Calculations on Sr$_7$Mg$_{16}$CdP$_{16}$ [Cm] (nonmagnetic calculation) with r²SCANh yield a volume of 22.9 Å³/atom. With r²SCAN, we obtain for KPrTiO$_4$ [P$\bar{4}$2$_1$m] a volume of 14.0 Å³/atom. With r²SCAN, we obtain for disilver oxalate (AgCO$_2$) [P2$_1$/c] a volume of 12.2 Å³/atom. Measurements on it find a volume of 12.44 Å³/atom (300 K, diffraction). Calculations on Ti$_4$In$_2$ON [P$\bar{3}$m1] with r²SCAN yield a volume of 14.3 Å³/atom. With r²SCAN+rVV10, we obtain for BaSr$_2$Br$_6$ [P$\bar{3}$1m] a volume of 39.2 Å³/atom. With r²SCAN+rVV10, we obtain for P2S7 [P21/c] a volume of 24.5 Å³/atom. Calculations on CaSnF6 [R-3] with r²SCAN yield a volume of 17.1 Å³/atom. With r²SCAN+rVV10, we obtain for tetraarsenic triselenide (As$_4$Se$_3$) [Pnma] a volume of 28.3 Å³/atom. With r²SCAN, we obtain for Ni8Ir2Ge [C2/m] a volume of 11.5 Å³/atom. Calculations on Zr$_8$N [P$\bar{3}$m1] (nonmagnetic calculation) with r²SCAN yield a volume of 21.4 Å³/atom. Calculations on D022 VPt$_3$ with r²SCAN yield a volume of 14.7 Å³/atom. Experiment gives it a volume of 14.58 Å³/atom (diffraction). Calculations on AuSbTe [C2/c] with r²SCAN+rVV10 yield a volume of 27.2 Å³/atom. Calculations on DyCo2Ge2 [#139] with r²SCAN yield a volume of 15.7 Å³/atom. With r²SCAN+rVV10, we obtain for RbLaSe$_2$ [R$\bar{3}$m] a volume of 33.7 Å³/atom. In the lab, it shows a volume of 33.60 Å³/atom (153 K, diffraction). With r²SCAN+rVV10, we obtain for BaPd3Sb [Imma] a volume of 23.6 Å³/atom. With r²SCANh, we obtain for RuCuGe24Si32P6 [P1] a volume of 20.6 Å³/atom. Calculations on AlSiTe [R$\bar{3}$m] with r²SCAN+rVV10 yield a volume of 27.1 Å³/atom. Calculations on ZnAlON [Pca2$_1$] with HSE yield a volume of 11.1 Å³/atom. With r²SCAN, we obtain for CaCdSi$_2$As$_4$ [I$\bar{4}$] a volume of 24.7 Å³/atom. Calculations on Fe2P-type Pt2Ge [P-62m] (no spin) with r²SCAN yield a volume of 15.5 Å³/atom. Calculations on c-trizirconium tetranitride [I$\bar{4}$3d] with r²SCAN yield a volume of 11.1 Å³/atom. Measurements on Zr3N4 (I-43d) find a volume of 10.94 Å³/atom (diffraction). With HSE, we obtain for Cu$_2$ZnSiTeS$_3$ [Cm] a volume of 20.2 Å³/atom. With HSE06+D3, we obtain for K3P [P63/mmc] a volume of 32.1 Å³/atom. Calculations on rock-salt TiN [Fm-3m] (no spin) with r²SCAN yield a volume of 9.5 Å³/atom. Measurements on TiN (Fm-3m) find a volume of 9.49 Å³/atom (diffraction).